First-principles data

Crystal  Space group  Case  Functional  Remark  Result  measured
PbSn$_{4}$O$_{9}$  C2  -  HSE12s  without LO-TO splitting  highest zone-center phonon frequency 873 cm⁻¹  -
TiO$_{2}$  P6$_{3}$/mmc  at 8 gigapascals  LAK  -  volume 23.0 Å³ per atom  TiO2 (P42/mnm) at ambient pressure: volume = 10.40 Å³/atom (diffraction)
Fe$_{7}$Ni$_{3}$  C2/m  -  EAM (force field)  -  volume 10.6 Å³ per atom  -
Ga$_{5}$Al$_{3}$N$_{7}$As  P3m1  -  TASK  -  density of states within about 0.4 eV of the Fermi level 0.069 states/eV per atom  -